Computed values

With HSE06, we obtain for the (11-20) surface of Cd2SSe (R3m) (6.4 Å film) an ionization potential of 6.36 eV.
Calculations on a (100) slab of AgCuS (Cmcm) (3.9 Å film) with LDA (remark: doubtful: it includes the strain energy of another functional's geometry) yield a surface energy of 0.65 J/m².
Calculations on an atomically thin sheet of GeC (P6_3/mmc) (2 layers) with rev-vdW-DF2 yield an ionization potential of 5.13 eV.
Calculations on Se replacing C in hexagonal WC (P-6m2) (under -3% of biaxial strain in the (0001) plane, 1 in 18) with PBEsol (remark: doubtful: it includes the strain energy of another functional's geometry) yield a substitution energy of 4.36 eV.
Calculations on a (100) slab of Sc3Ga2N5 (C2/m) (18.0 Å film) with PW91 yield an ionization potential of 4.08 eV.
With MACE-MPA-0 (machine-learned potential), we obtain for In4SnPb3 (I-42m) a highest zone-centre vibration of the computed cell of 121.0 cm⁻¹.
Calculations on a neutral interstitial H atom in TaNb2Al9 (Immm) (36-atom cell) with LDA (remark: doubtful: the average over energy may be far from the value at the Fermi level itself, and can even change the other way) yield a density of states within about 0.4 eV of the Fermi level of 0.183 states/eV per atom.
Calculations on HfZrS2Se2 (C2) with PBE (remark: doubtful: it includes the strain energy of another functional's geometry) yield a formation energy of -1.14 eV per atom.
Calculations on a (110) slab of Li3Cl2I (I4/mmm) (11.0 Å film) with PBEsol yield an electron affinity of 1.51 eV.
With PBE+D3(BJ), we obtain for an atomically thin sheet of Ca2CuO2Br2 (I4/mmm) (3 layers) a density of states within about 0.2 eV of the Fermi level of 0.123 states/eV per atom.
With MACE-MPA-0 (machine-learned potential), we obtain for the (110) surface of MnFeNi2 (Pmmm) (4.2 Å film) a surface energy of 1.77 J/m².
With PBE, we obtain for Si3C2Ge (Pmm2) a density of states within about 0.4 eV of the Fermi level of 0.133 states/eV per atom.
With PBEsol, we obtain for BiSb5Ni6 (R32) a density of 9.419 g/cm³, a mean distance to the nearest neighbour of 2.556 Å, a lattice constant a of 6.833 Å, a lattice constant c of 15.30 Å, a mean distance from Bi to its 6 nearest neighbours of 2.670 Å and a mean distance from Sb to its 6 nearest neighbours of 2.599 Å.
Calculations on an atomically thin sheet of SbTaSe4 with rev-vdW-DF2 yield a work function of 5.64 eV.
With HSE06+D3(BJ), we obtain for As substituting for C (site 6 of 6) in TiSiC2 (P3m1) (1 in 24) (remark: doubtful) a net spin moment of the cell of 0.500 μB and a largest spin moment on one atom of 0.086 μB.
Calculations on a neutral interstitial O atom in Al2NP (R-3m) (28-atom cell) with TPSS yield a density of states within about 0.4 eV of the Fermi level of 0.126 states/eV per atom.
With r2SCAN, we obtain for a neutral As-site vacancy in Ga3AsSb2 (I-4m2) (30-atom cell, from the pure elements) a formation energy of 3.59 eV.
With SCAN, we obtain for Lu2HgCd (I4/mmm) a density of states within about 0.4 eV of the Fermi level of 0.547 states/eV per atom.
Calculations on 2H-TaS2 with optB88-vdW (remark: doubtful) yield a density of states within about 0.4 eV of the Fermi level of 0.627 states/eV per atom.
With PBEsol, we obtain for ThRh2Si2 (I4/mmm) a volume of 16.7 Å³ per atom.
With r2SCAN, we obtain for a (001) slab of rock-salt PbTe (9.6 Å film) (remark: doubtful: it includes the strain energy of another functional's geometry) a surface energy of 0.25 J/m².
Calculations on CdI2-type HfS2 with LDA yield a computed band gap of 0.56 eV. When HfS2 (P-3m1) is measured, the band gap is 2.01 eV (CdI2-type layered hexagonal, single crystal, 300 K, optical absorption).
Calculations on a neutral F interstitial in Cd2HgS2Se (P3m1) (24-atom cell, from the pure elements) with PBE yield a formation energy of -1.27 eV.
With PBEsol, we obtain for neutral Mg on the Al site in AlGaMgO4 (R3m) (28-atom cell) a mean outward shift of the defect site's first shell of neighbours of 0.133 Å and a largest shift of a host atom of 0.169 Å.